LiEu2(CN2)I3 (Fd-3m): theory against experiment

Volume. Calculations give 24.36 Å³/atom with r2SCAN. In the lab it is 24.11 Å³/atom (293 K, diffraction).